Relaxed structures from a DFT study of La on Al's site in MgAl2O4 (Fd-3m)

They can include metastable forms and reference structures, such as a clean host or a free molecule. Learned potentials proposed many of the starting structures, and made any amorphous part.

A periodic cell (Al23LaMg12O48, charge -4, net moment 2 μB), relaxed in DD-RSH-CAM with forces of up to 0.32 eV/Å left:
84
Lattice="-8.0847 -4.0424 4.0424 -4.0424 4.0424 8.0847 -4.0424 8.0847 -4.0424" pbc="T T T"
Al -3.924 6.225 -1.852
Al -6.093 8.091 -1.948
O -5.937 6.249 -1.828
O -3.68 4.427 -1.688
O -9.792 4.028 -0.206
Al -7.929 4.045 -0.151
Al -1.988 1.989 0.006
O -7.912 5.856 -0.02
Al -6.069 6.08 0.019
O -4.211 6.262 0.037
O -6.07 7.992 -0.011
O -3.916 1.903 0.111
O -6.053 4.159 0.06
Mg -11.251 4.715 0.874
Mg -7.116 1.013 1.007
Mg -7.199 9.097 1.2
O -7.886 4.054 1.73
O -8.473 7.653 1.653
Al -8.241 5.881 1.848
O -3.951 0.121 1.917
O -2.148 1.913 1.929
O -10.189 5.915 1.931
O -6.207 5.91 1.887
Al -4.04 2.022 2.022
Al -6.034 4.048 1.971
Al -9.982 0.153 2.138
O -10.025 2.108 2.105
O -5.934 2.135 2.112
O -4.131 3.928 2.13
O -8.119 -0.14 2.21
O -12.33 4.028 2.333
Mg -5.04 -1.02 3.086
Mg -8.983 3.322 3.144
Mg -5.183 7.094 3.137
O -8.486 5.604 3.648
O -10.476 7.648 3.643
O -8.18 -1.979 3.943
O -4.17 2.139 3.921
O -5.951 3.941 3.899
Al -10.281 5.88 3.883
O -9.911 -0.138 4.004
Al -8.091 -0.003 4.032
Al -6.097 2.043 4.027
La -8.095 8.112 4.021
O -6.271 0.128 4.058
O -7.996 1.971 4.125
Al -4.044 4.036 4.056
Al -12.275 4.04 4.198
O -10.397 4.052 4.241
O -12.146 5.853 4.216
O -7.658 10.617 4.465
Mg -10.914 9.092 4.925
Mg -11.113 1.015 5.009
Mg -7.101 5.172 5
O -8.064 0.13 5.849
Al -6.199 -0.16 5.923
O -6.261 1.922 5.858
O -10.232 5.908 5.918
Al -8.092 2.045 6.025
O -3.898 4.138 5.954
Al -14.072 8.089 6.031
Al -10.153 4.046 6.091
O -12.068 4.155 6.077
Al -12.106 6.076 6.058
O -12.138 7.989 6.053
O -10.007 2.136 6.19
O -8.219 3.949 6.168
O -13.957 6.244 6.191
O -5.889 6.158 6.242
Mg -9.005 7.105 6.95
Mg -9.032 -1.019 7.084
Mg -5.007 2.832 7.124
O -12.085 6.267 7.913
O -8.199 2.14 7.952
O -9.991 3.927 7.992
Al -10.097 2.021 8.084
Al -8.065 4.037 8.076
O -10.205 0.118 8.173
O -12.006 1.899 8.21
O -6.17 4.142 8.228
Al -13.975 6.231 8.206
O -13.807 4.442 8.441
O -10.195 1.91 9.976
Al -12.119 1.986 10.136

A periodic cell (Al23LaMg12O48, charge +1, net moment 1 μB), relaxed in DD-RSH-CAM with forces of up to 0.24 eV/Å left:
84
Lattice="-8.0847 -4.0424 4.0424 -4.0424 4.0424 8.0847 -4.0424 8.0847 -4.0424" pbc="T T T"
Al -6.057 8.094 -2.014
O -5.892 6.174 -1.914
Al -3.948 6.184 -1.889
O -3.809 4.285 -1.79
O -9.912 3.978 -0.139
O -5.98 7.963 -0.108
Al -2.017 2.016 -0.001
Al -8.028 4.034 -0.049
O -7.948 5.899 0.024
Al -6.055 6.066 0.011
O -4.178 6.231 -0.024
O -3.917 1.895 0.126
O -6.142 4.176 0.113
Mg -7.069 1.007 1.013
Mg -11.171 4.964 0.951
Mg -7.081 9.114 0.953
O -7.951 4.11 1.834
O -8.325 7.846 1.808
O -3.918 0.093 1.905
O -2.14 1.899 1.908
Al -8.145 5.951 1.899
O -6.222 5.972 1.928
O -10.129 1.98 1.979
Al -4.039 2.021 2.015
Al -6.051 4.046 2.011
Al -10.015 0.075 2.13
O -5.941 2.142 2.12
O -4.154 3.937 2.126
O -10.074 6.115 2.078
O -8.164 -0.114 2.163
O -12.248 3.985 2.226
Mg -5.054 -1.016 3.016
Mg -5.001 7.065 3.028
Mg -9.014 3.084 3.083
O -8.331 5.842 3.807
O -10.411 7.89 3.846
O -8.206 -1.938 3.903
O -4.162 2.14 3.905
O -5.941 3.921 3.921
O -9.929 -0.114 3.986
Al -8.087 -0.007 4.024
Al -6.055 2.034 4.018
Al -4.031 4.043 4.024
Al -10.184 5.829 3.97
O -6.228 0.109 4.053
Al -12.189 4.034 4.108
La -8.135 8.114 4.072
O -7.939 1.921 4.187
O -10.286 4.049 4.183
O -12.037 5.924 4.164
O -5.92 8.307 4.253
O -7.848 10.348 4.285
Mg -11.11 1.01 5.046
Mg -7.063 4.995 5.06
Mg -11.253 9.235 5.183
Al -6.126 -0.082 5.838
O -7.966 0.09 5.928
O -3.926 4.167 5.927
O -10.168 5.958 5.89
O -6.126 1.844 5.963
O -12.005 4.187 5.985
Al -8.07 2.011 6.071
Al -10.097 4.021 6.084
Al -12.114 6.065 6.064
O -12.237 7.941 6.143
O -9.984 2.121 6.19
O -8.185 3.908 6.186
O -14.052 6.161 6.205
O -5.973 6.213 6.158
Mg -9.104 -1.025 7.059
Mg -5.051 3.101 7.06
Mg -9.086 7.058 7.144
O -12.166 6.213 7.948
O -8.203 2.143 7.962
O -9.987 3.934 7.968
Al -10.107 2.014 8.077
Al -8.083 4.047 8.088
O -10.213 0.098 8.19
O -12.001 1.903 8.195
O -6.178 4.162 8.2
Al -14.039 6.181 8.152
O -10.201 1.897 9.97
Al -10.108 -0.011 10.092
Al -12.124 2.021 10.093

A periodic cell (Al23LaMg12O48, charge -2), relaxed in DD-RSH-CAM with forces of up to 0.19 eV/Å left:
84
Lattice="-8.0847 -4.0424 4.0424 -4.0424 4.0424 8.0847 -4.0424 8.0847 -4.0424" pbc="T T T"
Al -6.082 8.073 -1.994
O -5.918 6.189 -1.901
Al -3.91 6.209 -1.866
O -3.748 4.382 -1.736
O -9.846 4.005 -0.173
Al -7.97 4.04 -0.113
O -6.035 7.962 -0.079
Al -1.997 1.998 0.007
O -7.928 5.874 -0.006
Al -6.061 6.061 -0.001
O -4.195 6.25 0.003
O -3.913 1.896 0.121
O -6.087 4.161 0.075
Mg -11.213 4.838 0.911
Mg -7.098 1.016 1.014
Mg -7.137 9.097 1.042
O -8.374 7.743 1.733
O -7.91 4.076 1.761
O -3.943 0.109 1.91
O -2.145 1.9 1.921
Al -8.212 5.915 1.863
O -6.204 5.935 1.898
Al -4.04 2.02 2.02
Al -6.041 4.051 1.991
O -10.157 6.032 1.968
Al -9.991 0.116 2.133
O -10.051 2.052 2.071
O -5.935 2.139 2.119
O -4.137 3.931 2.13
O -8.129 -0.13 2.203
O -12.297 4.005 2.278
Mg -5.055 -1.018 3.057
Mg -8.993 3.246 3.13
Mg -5.082 7.068 3.096
O -8.446 5.688 3.676
O -10.389 7.746 3.751
O -8.19 -1.959 3.933
O -4.166 2.143 3.92
O -5.953 3.945 3.915
Al -10.26 5.915 3.912
O -9.921 -0.131 3.994
Al -8.082 -0.001 4.041
Al -6.082 2.042 4.034
Al -4.045 4.041 4.046
La -8.085 8.079 4.039
O -6.243 0.128 4.089
O -7.973 1.958 4.151
Al -12.237 4.041 4.154
O -10.362 4.077 4.214
O -12.129 5.875 4.196
O -7.721 10.474 4.404
Mg -11.11 1.015 5.024
Mg -7.106 5.138 5.02
Mg -11.084 9.097 4.988
O -8.035 0.128 5.88
O -6.217 1.903 5.907
O -10.227 5.934 5.919
Al -6.173 -0.119 5.951
Al -8.09 2.041 6.042
O -3.913 4.137 5.954
O -12.048 4.162 6.036
Al -14.117 8.073 6.042
Al -10.133 4.05 6.083
Al -12.125 6.061 6.062
O -12.203 7.962 6.089
O -10.005 2.139 6.188
O -8.209 3.945 6.171
O -14.023 6.189 6.205
O -5.902 6.178 6.221
Mg -9.026 7.069 7.038
Mg -9.067 -1.018 7.069
Mg -5.017 2.948 7.105
O -12.121 6.249 7.929
O -8.204 2.144 7.957
O -9.993 3.931 7.987
Al -10.103 2.02 8.083
Al -8.077 4.041 8.078
O -10.214 0.109 8.181
O -12.002 1.895 8.211
O -6.169 4.136 8.211
Al -13.99 6.209 8.213
O -13.861 4.38 8.375
O -10.202 1.9 9.979
Al -12.116 1.999 10.127

A periodic cell (Al23LaMg12O48, charge -4, net moment 4 μB), relaxed in DD-RSH-CAM with forces of up to 0.27 eV/Å left:
84
Lattice="-8.0847 -4.0424 4.0424 -4.0424 4.0424 8.0847 -4.0424 8.0847 -4.0424" pbc="T T T"
Al -6.089 8.082 -1.96
O -5.923 6.226 -1.859
Al -3.902 6.235 -1.85
O -3.662 4.454 -1.672
O -9.803 4.028 -0.2
Al -7.93 4.041 -0.153
Al -1.984 1.995 0.011
O -6.051 4.143 0.032
O -7.911 5.856 -0.032
Al -6.061 6.062 -0.002
O -4.21 6.267 0.028
O -6.071 7.98 -0.035
O -3.913 1.901 0.123
Mg -11.236 4.743 0.888
Mg -7.12 1.016 1.003
Mg -7.191 9.088 1.17
O -7.883 4.053 1.72
O -8.46 7.669 1.668
Al -8.22 5.888 1.847
O -3.947 0.112 1.913
O -2.146 1.907 1.928
O -10.184 5.946 1.939
O -6.199 5.897 1.856
Al -4.04 2.019 2.02
Al -6.032 4.041 1.957
O -10.022 2.136 2.101
O -5.933 2.132 2.112
O -4.133 3.927 2.127
O -8.106 -0.133 2.221
Al -9.971 0.148 2.153
O -12.324 4.028 2.32
Mg -5.044 -1.02 3.079
Mg -5.212 7.078 3.15
Mg -8.971 3.339 3.153
O -8.491 5.588 3.632
O -10.456 7.67 3.665
O -4.167 2.139 3.918
O -5.953 3.936 3.899
Al -10.276 5.889 3.904
O -8.17 -1.972 3.953
O -9.902 -0.133 4.018
Al -8.082 -0.001 4.042
Al -6.096 2.044 4.03
La -8.094 8.089 4.037
O -6.262 0.129 4.066
O -7.994 1.97 4.13
Al -4.051 4.041 4.052
Al -12.277 4.041 4.193
O -10.404 4.054 4.241
O -12.155 5.856 4.212
O -7.674 10.579 4.449
Mg -10.954 9.088 4.933
Mg -11.12 1.016 5.003
Mg -7.11 5.201 5.013
Al -6.192 -0.152 5.932
O -8.058 0.13 5.862
O -6.254 1.914 5.87
O -10.268 5.897 5.925
Al -8.094 2.044 6.028
O -3.897 4.145 5.954
Al -14.083 8.082 6.034
Al -10.166 4.041 6.091
O -12.092 4.143 6.073
Al -12.125 6.062 6.063
O -12.158 7.981 6.053
O -10.011 2.132 6.19
O -8.225 3.936 6.171
O -13.982 6.226 6.2
O -5.867 6.168 6.256
Mg -8.974 7.078 6.911
Mg -9.044 -1.02 7.08
Mg -5.012 2.881 7.111
O -12.095 6.267 7.913
O -8.206 2.139 7.957
O -9.997 3.927 7.991
Al -10.104 2.02 8.084
Al -8.072 4.041 8.073
O -10.21 0.112 8.177
O -12.001 1.901 8.21
O -6.17 4.145 8.226
Al -13.974 6.236 8.222
O -13.796 4.455 8.462
O -10.195 1.907 9.977
Al -12.112 1.995 10.14

A periodic cell (Al23LaMg12O48, charge -3, net moment 3 μB), relaxed in DD-RSH-CAM with forces of up to 0.42 eV/Å left:
84
Lattice="-8.0847 -4.0424 4.0424 -4.0424 4.0424 8.0847 -4.0424 8.0847 -4.0424" pbc="T T T"
Al -6.086 8.083 -1.975
O -5.925 6.216 -1.887
Al -3.92 6.217 -1.87
O -3.669 4.43 -1.667
O -9.828 4.016 -0.192
Al -7.955 4.04 -0.129
O -6.053 7.967 -0.06
Al -2.002 2.004 0
O -7.916 5.861 -0.02
Al -6.061 6.06 -0.003
O -4.208 6.262 0.016
O -3.917 1.905 0.106
O -6.069 4.153 0.053
Mg -11.225 4.782 0.899
Mg -7.116 1.017 1.005
Mg -7.151 9.057 1.124
O -7.891 4.064 1.741
O -8.45 7.699 1.666
O -3.947 0.116 1.91
O -2.149 1.907 1.922
Al -8.201 5.908 1.866
O -6.197 5.904 1.878
Al -4.04 2.02 2.02
Al -6.037 4.04 1.971
O -10.164 5.962 1.96
Al -9.975 0.16 2.149
O -10.045 2.125 2.079
O -5.93 2.132 2.12
O -4.133 3.924 2.131
O -8.113 -0.13 2.222
O -12.316 4.016 2.296
Mg -5.046 -1.018 3.075
Mg -8.98 3.303 3.143
Mg -5.173 7.105 3.115
O -8.456 5.615 3.668
O -10.457 7.699 3.674
O -8.197 -1.981 3.927
O -4.161 2.135 3.936
O -5.947 3.941 3.916
Al -10.257 5.908 3.923
O -9.901 -0.13 4.011
Al -8.081 0 4.042
Al -6.076 2.038 4.043
Al -4.046 4.042 4.047
La -8.087 8.07 4.036
O -6.261 0.13 4.075
O -7.964 1.981 4.16
Al -12.253 4.04 4.169
O -10.383 4.064 4.233
O -12.144 5.861 4.208
O -7.717 10.538 4.406
Mg -11.119 1.017 5.007
Mg -7.11 5.138 5.014
Mg -11 9.057 4.972
Al -6.187 -0.165 5.936
O -8.049 0.13 5.863
O -6.2 1.896 5.923
O -3.912 4.141 5.948
O -10.246 5.904 5.926
Al -8.081 2.038 6.048
Al -14.099 8.083 6.038
Al -10.153 4.04 6.087
O -12.071 4.153 6.055
Al -12.127 6.06 6.063
O -12.184 7.967 6.071
O -10.003 2.132 6.194
O -8.208 3.941 6.177
O -14.011 6.216 6.199
O -5.913 6.184 6.211
Mg -9.008 7.105 6.951
Mg -9.048 -1.018 7.077
Mg -5.014 2.961 7.109
O -12.108 6.262 7.916
O -8.188 2.135 7.963
O -9.993 3.924 7.991
Al -10.103 2.02 8.084
Al -8.077 4.042 8.078
O -10.214 0.116 8.177
O -12.017 1.905 8.206
O -6.176 4.141 8.211
Al -13.994 6.217 8.203
O -13.791 4.43 8.454
O -10.202 1.907 9.975
Al -12.123 2.004 10.122

A periodic cell (Al23LaMg12O48, charge +2), relaxed in HSE06 with forces of up to 0.35 eV/Å left:
84
Lattice="-8.0847 -4.0424 4.0424 -4.0424 4.0424 8.0847 -4.0424 8.0847 -4.0424" pbc="T T T"
O -5.897 6.149 -1.933
Al -3.983 6.15 -1.888
O -9.946 4 -0.127
Al -8.032 4.047 -0.076
O -5.981 7.956 -0.123
Al -2.024 2.014 0.024
O -7.963 5.908 -0.015
Al -6.062 6.068 -0.019
O -4.162 6.226 -0.019
O -3.923 1.902 0.121
O -6.158 4.176 0.117
Mg -7.068 9.124 0.936
Mg -7.054 1.013 1.019
Mg -11.177 5.021 0.963
Al -8.171 5.978 1.802
O -8.297 7.857 1.815
O -3.927 0.101 1.905
O -2.138 1.899 1.915
O -7.977 4.134 1.856
O -6.25 5.987 1.924
Al -2.029 -0.002 2.016
O -10.151 1.968 1.964
Al -4.046 2.022 2.018
Al -6.063 4.042 2.021
O -8.181 -0.092 2.148
O -5.953 2.143 2.123
O -4.164 3.953 2.129
O -10.052 6.121 2.082
Al -10.028 0.08 2.226
O -12.24 3.961 2.175
Mg -4.921 6.976 2.928
Mg -5.069 -0.998 2.998
Mg -9.038 3.077 3.081
O -8.295 5.789 3.827
O -8.214 -1.919 3.901
O -4.164 2.14 3.915
O -5.951 3.925 3.924
O -10.204 7.875 3.852
O -9.938 -0.105 4.028
Al -6.063 2.018 4.028
Al -4.038 4.035 4.032
Al -10.287 5.974 3.974
Al -8.075 -0.001 4.066
O -6.219 0.105 4.092
Al -12.187 4.046 4.075
La -8 8.011 4.052
O -7.961 1.924 4.179
O -10.245 4.135 4.157
O -12.11 5.925 4.155
O -7.859 10.216 4.248
Mg -11.111 1.011 5.071
Mg -11.165 9.122 5.075
Mg -6.983 4.931 5.152
Al -6.14 -0.047 5.945
O -7.991 0.101 5.943
O -3.949 4.16 5.949
O -10.193 5.987 5.895
O -6.145 1.87 5.967
O -12.002 4.188 5.962
Al -8.089 2.012 6.077
Al -10.091 4.05 6.074
Al -12.141 6.062 6.06
O -12.249 7.939 6.135
O -10.005 2.14 6.185
O -8.196 3.918 6.191
O -14.074 6.144 6.239
O -5.989 6.245 6.16
O -7.859 8.307 6.28
Mg -9.127 -0.998 7.055
Mg -5.064 3.061 7.061
Mg -9.107 7.052 7.145
O -8.2 2.132 7.974
O -9.999 3.944 7.972
O -12.185 6.202 7.965
Al -10.103 2.021 8.086
Al -8.093 4.039 8.099
O -10.226 0.098 8.198
O -12.013 1.899 8.202
O -6.172 4.153 8.188
Al -14.039 6.234 8.158
O -13.864 4.238 8.308
O -10.222 1.911 9.982
Al -10.12 0.01 10.087
Al -12.125 2.026 10.096

A periodic cell (Al23LaMg12O48, charge +1, net moment 1 μB), relaxed in HSE06:
84
Lattice="-8.0847 -4.0424 4.0424 -4.0424 4.0424 8.0847 -4.0424 8.0847 -4.0424" pbc="T T T"
O -5.899 6.153 -1.952
Al -3.964 6.242 -1.934
O -3.827 4.259 -1.783
O -9.923 3.979 -0.131
Al -8.035 4.041 -0.058
O -4.171 6.199 -0.066
O -5.994 7.938 -0.113
Al -2.031 2.024 -0.011
Al -6.067 6.058 -0.007
O -3.925 1.9 0.111
O -6.139 4.18 0.106
O -7.958 5.924 0.053
Mg -11.175 4.984 0.934
Mg -7.064 1.013 1.007
Mg -7.048 9.124 0.962
O -7.946 4.084 1.829
O -3.931 0.095 1.904
O -2.143 1.912 1.906
Al -8.152 5.918 1.925
O -6.214 5.964 1.937
O -8.284 7.87 1.898
Al -2.037 0.006 2.011
O -10.146 1.984 1.987
Al -4.037 2.017 2.021
Al -6.049 4.037 2.022
O -10.064 6.099 2.046
Al -9.929 0.086 2.09
O -5.933 2.127 2.121
O -4.146 3.936 2.125
O -8.112 -0.108 2.178
O -12.264 4.01 2.2
Mg -5.059 -1.015 3.02
Mg -5.001 7.054 3.032
Mg -9.03 3.114 3.094
O -8.318 5.813 3.807
O -10.34 7.845 3.814
O -8.224 -1.929 3.903
O -9.97 -0.099 3.94
O -4.149 2.129 3.926
O -5.934 3.912 3.931
Al -8.072 -0.002 4.04
Al -6.048 2.011 4.041
Al -4.028 4.037 4.032
Al -10.24 5.938 3.952
O -6.19 0.097 4.132
Al -12.193 4.042 4.103
La -8.112 8.045 4.112
O -7.944 1.928 4.163
O -10.305 4.091 4.163
O -12.107 5.898 4.172
O -5.858 8.315 4.263
O -7.856 10.31 4.27
Mg -11.184 9.116 5.049
Mg -11.107 1.012 5.056
Mg -7.051 4.98 5.061
O -8.042 0.105 5.892
O -3.931 4.157 5.943
O -10.194 5.967 5.891
Al -6.196 -0.079 5.986
O -6.154 1.859 5.982
O -12.019 4.167 5.985
Al -8.091 2.018 6.061
Al -10.11 4.033 6.061
Al -12.131 6.064 6.058
O -5.974 6.232 6.128
O -12.237 7.957 6.14
O -10.002 2.133 6.176
O -8.196 3.92 6.173
O -14.056 6.158 6.217
Mg -9.097 -1.015 7.067
Mg -5.062 3.077 7.061
Mg -9.164 6.993 7.168
O -12.151 6.218 7.946
O -8.208 2.139 7.961
O -9.995 3.945 7.964
Al -10.105 2.019 8.078
Al -8.09 4.035 8.082
Al -14.032 6.167 8.144
O -10.212 0.098 8.192
O -12.003 1.9 8.196
O -6.182 4.163 8.181
O -10.207 1.904 9.983
Al -10.101 -0.001 10.095
Al -12.113 2.013 10.093

A periodic cell (Al23LaMg12O48, charge -2, net moment 2 μB), relaxed in HSE06 with forces of up to 0.15 eV/Å left:
84
Lattice="-8.0847 -4.0424 4.0424 -4.0424 4.0424 8.0847 -4.0424 8.0847 -4.0424" pbc="T T T"
O -5.92 6.168 -1.951
Al -3.923 6.206 -1.9
O -3.7 4.408 -1.69
O -9.889 4.003 -0.171
Al -7.978 4.028 -0.134
O -6.053 7.95 -0.117
Al -2.001 2.029 0.004
O -6.083 4.124 0.006
O -7.946 5.878 -0.025
Al -6.061 6.028 -0.045
O -4.21 6.246 -0.022
O -3.915 1.909 0.124
Mg -11.191 4.892 0.932
Mg -7.112 1.032 0.994
Mg -7.118 9.08 1.017
O -7.9 4.049 1.723
O -6.19 5.901 1.828
O -8.328 7.776 1.795
O -3.945 0.107 1.904
O -2.14 1.909 1.918
Al -8.165 5.911 1.868
Al -2.041 -0.011 2.027
Al -4.039 2.023 2.015
Al -6.037 4.029 1.954
O -10.14 6.076 1.984
O -10.065 2.134 2.058
O -5.933 2.126 2.117
O -4.135 3.935 2.121
O -8.093 -0.093 2.231
Al -9.95 0.185 2.174
O -12.295 4.003 2.235
Mg -5.061 -1.008 3.044
Mg -5.171 7.023 3.13
Mg -8.965 3.311 3.159
O -8.469 5.564 3.655
O -10.329 7.776 3.796
O -8.181 -1.944 3.943
O -4.152 2.143 3.928
O -5.949 3.937 3.923
O -9.892 -0.093 4.031
Al -4.052 4.056 4.037
Al -10.255 5.911 3.959
Al -8.05 0.008 4.074
O -6.204 0.136 4.115
Al -6.059 2.046 4.051
Al -12.258 4.028 4.146
La -7.998 7.946 4.126
O -7.945 1.976 4.179
O -10.4 4.049 4.223
O -12.149 5.878 4.178
O -7.799 10.362 4.324
Mg -11.13 1.032 5.012
Mg -7.1 5.16 5.023
Mg -11.106 9.08 5.006
O -8.009 0.137 5.92
O -10.296 5.901 5.934
Al -6.138 -0.112 5.986
O -6.141 1.883 5.983
O -12.118 4.124 6.041
O -3.923 4.152 5.951
Al -8.073 2.046 6.064
Al -10.169 4.029 6.086
Al -12.168 6.028 6.063
O -12.241 7.95 6.071
O -10.007 2.126 6.191
O -8.201 3.937 6.174
O -14.074 6.168 6.203
O -5.899 6.216 6.225
Mg -8.993 7.023 6.953
Mg -9.08 -1.008 7.063
Mg -5.024 3.038 7.099
O -12.146 6.246 7.914
O -8.196 2.143 7.972
O -10.003 3.935 7.988
Al -10.109 2.023 8.084
Al -8.087 4.056 8.071
O -10.22 0.107 8.179
O -12 1.909 8.208
O -6.173 4.153 8.2
Al -14.024 6.206 8.201
O -13.813 4.408 8.424
O -10.205 1.909 9.983
Al -10.096 -0.011 10.083
Al -12.119 2.029 10.123

A periodic cell (Al23LaMg12O48, charge +2, net moment 2 μB), relaxed in DD-RSH-CAM with forces of up to 0.13 eV/Å left:
84
Lattice="-8.0847 -4.0424 4.0424 -4.0424 4.0424 8.0847 -4.0424 8.0847 -4.0424" pbc="T T T"
O -5.877 6.183 -1.943
Al -3.962 6.305 -1.935
O -3.864 4.229 -1.719
O -9.925 3.974 -0.127
O -4.164 6.198 -0.085
O -5.973 7.952 -0.113
Al -2.026 2.026 -0.011
Al -8.044 4.042 -0.04
O -7.952 5.916 0.04
Al -6.06 6.064 0
O -3.917 1.894 0.122
O -6.155 4.184 0.113
Mg -11.16 5.019 0.939
Mg -7.051 1.006 1.012
Mg -7.069 9.115 0.954
O -7.957 4.108 1.84
O -3.915 0.096 1.899
O -2.146 1.919 1.9
Al -8.135 5.942 1.914
O -6.213 5.967 1.926
O -8.304 7.873 1.899
Al -2.031 0.035 2.017
O -10.168 1.947 1.975
Al -4.035 2.026 2.02
Al -6.05 4.047 2.023
Al -9.901 0.065 2.094
O -5.931 2.145 2.111
O -4.153 3.942 2.128
O -10.055 6.134 2.081
O -8.116 -0.11 2.166
O -12.251 4.041 2.21
Mg -5.052 -1.01 3.009
Mg -4.994 7.048 3.026
Mg -9.023 3.066 3.077
O -8.328 5.845 3.821
O -8.22 -1.914 3.895
O -9.964 -0.091 3.933
O -4.156 2.136 3.911
O -5.934 3.915 3.924
O -10.4 7.89 3.862
Al -8.074 -0.002 4.036
Al -6.048 2.03 4.019
Al -4.026 4.041 4.027
Al -10.192 5.825 3.961
O -6.206 0.108 4.076
Al -12.191 4.042 4.107
La -8.124 8.079 4.086
O -7.938 1.911 4.178
O -10.294 4.044 4.167
O -12.042 5.925 4.165
O -5.937 8.293 4.262
O -7.861 10.323 4.287
Mg -11.103 1.019 5.067
Mg -7.053 4.98 5.061
Mg -11.267 9.235 5.182
Al -6.135 -0.069 5.862
O -7.976 0.089 5.923
O -3.922 4.167 5.936
O -10.186 5.941 5.878
O -6.132 1.843 5.97
O -12.014 4.17 5.974
Al -8.069 2.014 6.07
Al -10.1 4.006 6.073
Al -12.128 6.059 6.06
O -5.969 6.239 6.135
O -9.982 2.122 6.189
O -8.187 3.907 6.178
O -14.052 6.156 6.217
O -12.238 7.94 6.156
Mg -9.107 -1.021 7.062
Mg -5.06 3.102 7.055
Mg -9.23 6.925 7.229
O -8.205 2.146 7.961
O -9.984 3.943 7.958
O -12.166 6.208 7.953
Al -10.102 2.013 8.079
Al -8.081 4.041 8.081
Al -14.04 6.183 8.137
O -10.211 0.097 8.197
O -11.993 1.903 8.199
O -6.178 4.175 8.189
O -10.196 1.894 9.976
Al -10.104 -0.007 10.092
Al -12.102 2.01 10.09

A periodic cell (Al23LaMg12O48, charge -2), relaxed in DD-RSH-CAM with forces of up to 0.18 eV/Å left:
84
Lattice="-8.0847 -4.0424 4.0424 -4.0424 4.0424 8.0847 -4.0424 8.0847 -4.0424" pbc="T T T"
O -5.924 6.17 -1.945
Al -3.917 6.209 -1.893
O -3.689 4.417 -1.692
O -9.896 3.996 -0.17
Al -7.989 4.029 -0.12
O -6.035 7.946 -0.122
Al -1.997 2.028 0.006
O -6.101 4.135 0.015
O -7.945 5.876 -0.017
Al -6.06 6.032 -0.039
O -4.21 6.252 -0.027
O -3.909 1.902 0.127
Mg -11.191 4.903 0.933
Mg -7.108 1.034 0.994
Mg -7.112 9.075 1.001
O -7.903 4.061 1.735
O -6.187 5.895 1.826
O -8.343 7.777 1.781
O -3.938 0.109 1.902
O -2.143 1.906 1.914
Al -8.172 5.912 1.866
Al -2.038 -0.011 2.028
Al -4.038 2.022 2.013
Al -6.04 4.031 1.958
O -10.139 6.073 1.985
O -10.072 2.136 2.052
O -5.928 2.132 2.119
O -4.139 3.93 2.123
O -8.1 -0.093 2.232
Al -9.951 0.18 2.173
O -12.293 3.996 2.228
Mg -5.061 -1.01 3.039
Mg -5.15 7.035 3.126
Mg -8.969 3.292 3.155
O -8.471 5.58 3.653
O -10.343 7.777 3.781
O -8.182 -1.941 3.942
O -4.156 2.144 3.923
O -5.941 3.927 3.918
O -9.891 -0.093 4.024
Al -6.059 2.042 4.048
Al -4.049 4.053 4.035
Al -10.258 5.912 3.952
Al -8.053 0.008 4.07
O -6.213 0.134 4.114
Al -12.244 4.029 4.135
La -8.007 7.943 4.117
O -7.939 1.973 4.185
O -10.388 4.061 4.22
O -12.141 5.876 4.179
O -7.796 10.368 4.328
Mg -11.13 1.034 5.016
Mg -7.098 5.142 5.026
Mg -11.122 9.075 5.011
O -8.01 0.135 5.911
O -3.916 4.154 5.946
O -10.298 5.895 5.937
Al -6.148 -0.12 5.975
O -6.147 1.885 5.977
O -12.108 4.135 6.023
Al -8.076 2.042 6.065
Al -10.166 4.031 6.083
Al -12.163 6.032 6.064
O -12.246 7.946 6.089
O -10.005 2.132 6.196
O -8.206 3.927 6.183
O -14.069 6.17 6.2
O -5.888 6.201 6.236
Mg -8.997 7.035 6.974
Mg -9.084 -1.01 7.063
Mg -5.028 3.05 7.096
O -12.15 6.252 7.914
O -8.2 2.144 7.968
O -10 3.93 7.984
Al -10.111 2.022 8.085
Al -8.089 4.053 8.074
O -10.222 0.109 8.185
O -11.997 1.902 8.215
O -6.177 4.154 8.208
Al -14.017 6.209 8.207
O -13.816 4.417 8.435
O -10.209 1.906 9.981
Al -10.096 -0.011 10.086
Al -12.117 2.028 10.127
